DFT results

Formula	Space group	System	Method	Remark	Result	experiment
WN	P3m1	C substituting for N, under +1.2% of biaxial strain in the (0001) plane, 1 in 18	optB86b-vdW	-	DOS within ~0.4 eV of E<sub>F</sub> 0.515 states/eV per atom	-
tantalum tungsten molybdenum nitride (TaW<sub>2</sub>Mo<sub>2</sub>N<sub>5</sub>)	P-6m2, No. 187	Nb replacing W, 1 out of 8	MACE-MPA-0 (machine-learned potential)	-	substitutional energy -1.48 eV	-
sodium silver chloride (Na<sub>3</sub>Ag<sub>2</sub>Cl<sub>5</sub>)	Immm, No. 71	neutral native Na interstitial, 30-atom simulation cell, with respect to the elemental phases	PBEsol	-	formation enthalpy -0.23 eV	-
ZrSiO4	I-4m2	(100) surface, 7.4 Å film	r2SCAN	-	calculated energy gap 3.72 eV	bulk ZrSiO4 (amorphous): band gap = 6.0 eV
chalcopyrite LiInTe2	I-42d	-	HSE06@PBE	-	calculated energy gap 2.06 eV	band gap = 1.46 eV (chalcopyrite)
cesium copper oxide (Cs<sub>3</sub>CuO)	P6<sub>3</sub>/mmc, No. 194	-	r2SCAN	-	volume 39.6 Å³/atom	-
monoclinic HfO2	P21/c	neutral Hf vacancy, 24-atom cell	PBE	-	mean outward relaxation of the nearest neighbours around the defect 0.184 Å; largest displacement of a host atom 0.320 Å	-
NiFe intermetallic	P-6m2, No. 187	-	r2SCAN	-	DOS within ~0.2 eV of E<sub>F</sub> 0.681 states/eV per atom; average Fermi velocity 3.938 10⁵ m/s; spin polarisation near the Fermi level -61.84 %; largest single-site spin moment (m<sub>max</sub>) 2.718 Bohr magnetons	Fe0.5Ni0.5 (alloy, Fm-3m): ordered moment = 2.6 μB (for Fe, neutron diffraction and magnetometry)
Al<sub>3</sub>BP<sub>4</sub>	P-43m, No. 215	-	PBEsol	-	volume 18.1 Å³/atom	-
Mo4S5Se3	Pm	neutral Se-on-S antisite (site 4 of 5), 24-atom cell, from the pure elements	PET-MAD-S 1.6+D3(BJ) (machine-learned potential)	-	formation enthalpy 0.45 eV	-
β-Si3N4	P63/m	C substituting for N (site 2 of 2), 1 in 16	PBEsol	-	net spin magnetic moment per cell 0.999 Bohr magnetons; largest single-site spin moment (m<sub>max</sub>) 0.343 Bohr magnetons	-
gallium aluminum sulfide (GaAlS<sub>3</sub>)	R3c, No. 161	-	PBEsol	-	lattice parameter a 6.073 Å; c 16.43 Å	-
ordered Al<sub>0.6</sub>In<sub>0.2</sub>Ga<sub>0.2</sub>P<sub>0.6</sub>As<sub>0.4</sub>	Pm, No. 6	-	PBE	doubtful: it includes the strain energy of another functional's geometry	ΔH<sub>f</sub> -0.44 eV per atom	-
stishovite (SiO2)	P42/mnm	(001) surface, 6.7 Å film	r2SCAN	-	ionization potential (IP) 7.17 eV	SiO2 (amorphous): ionisation energy = 9.4 eV
cobalt nickel silicide (Co<sub>3</sub>NiSi<sub>8</sub>)	Cmmm, No. 65	neutral Ni-on-Si antisite (next to 2 Co and 2 Ni), 24-atom supercell	r2SCAN	-	DOS within ~0.4 eV of E<sub>F</sub> 0.390 states/eV per atom	-
Mg2CoZnO4	Pmm2	Sb substituting for Co, 1 in 4	PBEsol	-	lattice parameter a 3.005 Å; unit cell dimension b 3.028 Å; c 8.617 Å; average distance from the dopant site to its 6 nearest neighbors 2.254 Å; ΔV/V (per-atom volumes) 4.748 %	-
cuprite-type gold(I) oxide	-	neutral native Au interstitial, supercell of 24 atoms, under gold-rich conditions	LDA	doubtful: it includes the strain energy of another functional's geometry	formation enthalpy 0.86 eV	-
bcc silver	-	-	revPBE	-	volume 18.5 Å³/atom	Ag (Fm-3m): volume = 17.06 Å³/atom (diffraction)
wurtzite CdTe	P63mc	(10-10) surface, 12.1 Å film	PBE0@PBE	-	electron affinity (EA) 3.58 eV	CdTe (cubic, F-43m): electron affinity = 4.28 eV
NiCuAl intermetallic	P3m1, No. 156	-	PBEsol	-	DOS within ~0.4 eV of E<sub>F</sub> 0.598 states/eV per atom	-
ordered In<sub>0.8</sub>Al<sub>0.2</sub>As	R3m, No. 160	-	PET-OMAD-S+D3(BJ) (machine-learned potential)	-	Voigt–Reuss–Hill shear modulus 26.59 GPa; VRH-averaged elastic modulus E 69.74 GPa; c<sub>11</sub> 102.5 GPa; c<sub>12</sub> 42.96 GPa; c<sub>13</sub> 37.79 GPa; c<sub>33</sub> 112.1 GPa	-
cubic cadmium sulfide	F-43m, No. 216	(110) surface plane, 8.3 Å slab	PBEsol	-	calculated energy gap 1.63 eV	bulk CdS (sphalerite, F-43m): band gap = 2.42 eV (298 K)
Pt<sub>3</sub>SSe<sub>5</sub>	P3m1, No. 156	Cl replacing Se (site 4 of 5), dopant: Cl, 5%	PBE+D3(BJ)	-	lattice parameter a 3.737 Å; c 14.41 Å; average distance from the dopant site to its 3 nearest neighbors 2.568 Å; ΔV/V (per-atom volumes) 0.462 %	-
Ba<sub>2</sub>SbI	P3m1, No. 156	neutral Sb-on-I antisite, 36-atom supercell	HSE06	-	calculated largest spacing between adjacent energy levels near the Fermi level 1.486 eV; calculated occupied-unoccupied gap 0.544 eV; net spin magnetic moment per cell 2 Bohr magnetons; largest single-site spin moment (m<sub>max</sub>) 0.567 Bohr magnetons	-
In2Ga3AlN6	P3m1	C substituting for N (site 6 of 6), 1 in 24	r2SCAN	doubtful: the moment doesn't fit the electron count, so bands are partly filled on this k-mesh	net spin magnetic moment per cell 0.625 Bohr magnetons; largest single-site spin moment (m<sub>max</sub>) 0.198 Bohr magnetons	-
SrBiS2F	-	sheet	PBEsol	-	ionization potential (IP) 5.16 eV	-
hafnium tantalum nitride (HfTaN<sub>2</sub>)	P-6m2, No. 187	Se replacing N, 1 out of 18	PBEsol	-	lattice parameter a 3.049 Å; c 5.595 Å; average distance from the dopant site to its 6 nearest neighbors 2.429 Å; ΔV/V (per-atom volumes) 3.785 %	-
Ca2SeTe	R-3m	(11-20) surface, 8.7 Å film	PBE	-	electron affinity (EA) 2.63 eV	-
orthorhombic magnesium silicon nitride	Pna2<sub>1</sub>, No. 33	(100) surface plane, 8.0 Å slab	PBE0@PBE	-	calculated energy gap 4.12 eV	bulk MgSiN2 (wurtzite-type superstructure, orthorhombic, Pna21): band gap = 5.6 eV (powder, X-ray absorption and emission spectroscopy)
hafnium tungsten telluride (HfWTe<sub>8</sub>)	P422, No. 89	(100) surface plane, 19.8 Å slab	PBE	-	DOS within ~0.2 eV of E<sub>F</sub> 0.542 states/eV per atom	-
Fe<sub>2</sub>Co<sub>3</sub>Cu<sub>3</sub> intermetallic	P4mm, No. 99	-	r2SCAN	-	DOS within ~0.4 eV of E<sub>F</sub> 0.663 states/eV per atom; spin polarisation near the Fermi level -60.44 %; largest single-site spin moment (m<sub>max</sub>) 2.955 Bohr magnetons	-
L10 PdPt	P4/mmm, No. 123	-	PBEsol	-	c-axis resistivity–mean free path product 4.512 10⁻¹⁶ Ω m²	-